Simulation summary

Formula; Space group; Case; Method; Remark; Result; observed
tetragonal red lead; -; -; r2SCANh; -; magnetization M 0.00 μB/atom; -
Ag2SiTe4Zn; I-4, #82; temperature: 300, mass of: Si, mass: 118.7; Boltzmann equation in r2SCAN, with Si's mass set to 118.7; -; "coherence fraction κ_C/(κ_P + κ_C) at 300 K from r2SCAN BTE calculations with one element's mass modified 6.28 %; 4-phonon to total scattering rate ratio τ_4ph⁻¹/τ_tot⁻¹ for heat-carrying modes with one element's mass rescaled (phonon BTE, r2SCAN, 300 K) 22.5 %; phonon MFP at 50% κ_L accumulation at 300 K from the r2SCAN BTE with the atomic mass of one element modified 60.6 nm; κ_L along a at 300 K (BTE, r2SCAN, one element's mass modified) 1.36 W/(m·K); phonon thermal conductivity along the b axis at T = 300 K from r²SCAN Boltzmann transport calculations with the mass of one atomic species modified 1.36 W/(m·K); phonon thermal conductivity in the c direction at 300 K from the BTE with r2SCAN force constants and one element assigned a different mass 1.31 W/(m·K)"; -
As16Te3; R-3m, #166; -; r2SCAN+rVV10; -; bulk modulus B 42 GPa; -
Pb2ZrTiO6; P4mm; -; r2SCAN meta-GGA; -; r2SCAN electronic dielectric constant 5.78; PbZr0.5Ti0.5O3 (perovskite, P4mm): electronic permittivity 5.64 (film, spectroscopic ellipsometry)
SrO2; Immm; -; r2SCAN meta-GGA; -; average volume per atom 15.2 Å3/atom; SrO2 (I4/mmm): volume 13.76 Å³/atom (diffraction)
La3Si; Pnma, #62; -; r2SCAN meta-GGA; the magnetic order is undecided; "highest magnetic moment on any atom 0.15 μB; magnetization 0.09 T; magnitude of the spin polarization at the Fermi level 9 %; lowest energy among non-FM spin configurations, referenced to FM 0.0 meV per magnetic atom"; -
Ga4NP3; Amm2, #38; -; Boltzmann equation in r2SCAN+rVV10; -; "off-diagonal fraction κ_OD/κ_L at 300 K (BTE, r2SCAN) 0.67 %; mean relative phonon linewidth at 300 K (BTE, r2SCAN) 1.35 %"; -
PbCl2-type barium chloride; -; (1 0 0) surface plane; r2SCAN meta-GGA; -; E_surf 0.31 J/m^2; -
CaO4Sr3; Cmmm, #65; -; r2SCAN+rVV10; -; "G 65 GPa; modulus of elasticity in tension 160 GPa"; -
O4TeZn; P21/c, #14; -; r2SCAN+rVV10; -; bulk modulus B 151 GPa; -
B6Ba3Ge2O16; P-1, #2; -; r2SCAN+rVV10; -; magnetization M 0.00 μB/atom; -
CuIn2Sc; Cmcm, #63; gap: HSE06, wavelength: 365, period: 100, width: 30, height: 150; Meep, on PBEsol; -; "extinction ratio of the wire-grid polariser at a wavelength of 365 nm 34.4 dB; optical transmission through the wire-grid polarizer (WGP) at 365 nm 68 %"; -
Ge2NY4; I4/mmm, #139; -; r2SCAN meta-GGA; -; "ρ 5.35 g/cc; signed distance to the hull of all other phases (positive above) 100 meV/atom; energy of cohesion 5.30 eV/atom; total density of states (TDOS) at E_F 0.70 per eV per atom"; -
Os2Si2Th; I4/mmm, #139; -; r2SCAN, for the best-conducting or the mean polarisation; above a zero of ε1 at 1.93 eV that is too damped to count; lowest plasmon energy (best-conducting or mean polarization) 17.72 eV; -
Mg3MoN4; Pmn21, #31; -; r2SCAN meta-GGA; -; largest principal value of the r2SCAN BTE lattice thermal conductivity tensor at 300 K 43.18 W/(m·K); -
TlAc3O6; Cmc21; -; r2SCAN meta-GGA; -; largest principal value of the r2SCAN BTE lattice thermal conductivity tensor at 300 K 3.70 W/(m·K); -
SSiTe; P-1, #2; temperature: 600, bands: hse06, carriers: electrons, doping: 19; derived from AMSET without the carriers' screening of phonons (r2SCAN's bands fitted to HSE06's, with spin-orbit coupling), and from the phonons' Boltzmann equation (r2SCAN+rVV10); -; ZT_max (n-type, T = 600 K, κ_ph scaled from 300 K) 0.425; -
hexagonal FeInO3; -; gap: HSE06, wavelength: 589, thickness: 200; an independent-particle absorption spectrum (r2SCAN+U, shifted to HSE06's gap); -; "calculated absorption onset relative to the band gap 0.10 eV; refractive index at a wavelength of 589 nm 2.20; Δn at 589 nm 0.039"; -
aluminum antimonide (AlSb); F-43m, #216; -; QSGW with the vertex; -; "vertex-corrected QSGW band gap 2.04 eV; lowest direct QP bandgap (QSGW incl. vertex correction) 2.44 eV"; band gap 1.6 eV, smallest direct gap 2.22 eV (single crystal, 300 K, p-type, electroreflectance)
potassium metaborate (KBO2); R-3c, #167; (10-11) surface plane; r2SCAN+rVV10; -; E_surf 0.45 J/m^2; -
LuMoO4; P-1, #2; temperature: 300; Boltzmann equation in the hybrid HSE06; -; "mean phonon thermal conductivity at 300 K from Boltzmann transport with the HSE06 hybrid functional 7.05 W/(m·K); smallest eigenvalue of the HSE06 κ_l tensor at 300 K 5.35 W/(m·K); κ_L anisotropy (max/min) at 300 K from the HSE06 phonon BTE 1.55; average phonon broadening relative to mode frequency at 300 K from the BTE with the HSE06 hybrid functional 1.64 %; off-diagonal share of the lattice thermal conductivity at 300 K in an HSE06 BTE calculation 3.67 %"; -
Cs2Zn3S4; Ibam; -; Boltzmann equation in r2SCAN; -; "off-diagonal fraction κ_OD/κ_L at 300 K (BTE, r2SCAN) 10.23 %; highest-to-lowest directional ratio of lattice thermal conductivity κ_l at 300 K obtained by solving the BTE with r2SCAN force constants 1.79; smallest principal value of the lattice thermal conductivity tensor at 300 K from the Boltzmann transport equation with r²SCAN 1.08 W/(m·K); mean relative phonon linewidth at 300 K (BTE, r2SCAN) 2.87 %; κ_l,avg (300 K, phonon BTE, r2SCAN) 1.57 W/(m·K); mean phonon thermal conductivity κ_ph at 300 K and 20 nm grain size calculated with the r2SCAN functional 0.867 W/(m·K)"; -
Ba2LuOsO6; Fm-3m; (110) surface; r2SCAN meta-GGA; -; E_surf 1.60 J/m^2; -
CdCu2SiTe4; I-42m, #121; gap: HSE06, wavelength: 589, thickness: 500; r2SCAN meta-GGA; -; calculated Kane energy at the minimum direct band gap 3.56 eV; -
AgAsGa2Se2; I-4m2, #119; -; HSE06 hybrid DFT; -; calculated band gap 0.87 eV; -
GaNTi2 MAX phase; -; -; phonons alone in r2SCAN, at 300 K; -; mean free path of conduction electrons at 300 K with the r2SCAN meta-GGA 7.7 nm; -
bridgmanite (magnesium metasilicate); -; -; an optimally tuned hybrid; -; calculated band gap 9.60 eV; MgSiO3 (enstatite, Pbca): band gap 8.8 eV (300 K, normal-incidence specular reflectance)
O6SiSrTe; P312, #149; temperature: 300, mass of: Sr, mass: 10.0; Boltzmann equation in r2SCAN, with Sr's mass set to 10; -; "coherence fraction κ_C/(κ_P + κ_C) at 300 K from r2SCAN BTE calculations with one element's mass modified 1.38 %; 4-phonon to total scattering rate ratio τ_4ph⁻¹/τ_tot⁻¹ for heat-carrying modes with one element's mass rescaled (phonon BTE, r2SCAN, 300 K) 2.2 %; phonon MFP at 50% κ_L accumulation at 300 K from the r2SCAN BTE with the atomic mass of one element modified 58.7 nm; κ_L along a at 300 K (BTE, r2SCAN, one element's mass modified) 21.98 W/(m·K); phonon thermal conductivity along the b axis at T = 300 K from r²SCAN Boltzmann transport calculations with the mass of one atomic species modified 21.98 W/(m·K); phonon thermal conductivity in the c direction at 300 K from the BTE with r2SCAN force constants and one element assigned a different mass 7.19 W/(m·K)"; -
Dy2Rh12As7; P-3; -; r2SCAN meta-GGA; -; average volume per atom 15.7 Å3/atom; -
MoV6; R-3, #148; (11-20) surface plane; r2SCAN meta-GGA; -; E_surf 2.95 J/m^2; -
AuGa2; Fm-3m, #225; -; r2SCAN, harmonic; -; square root of the one-axis MSD of gold atoms at 298 K calculated with the r²SCAN functional 0.119 Å; -
Dy3Cd8; R-3m; -; r2SCAN+rVV10; -; "G 34 GPa; modulus of elasticity in tension 88 GPa"; -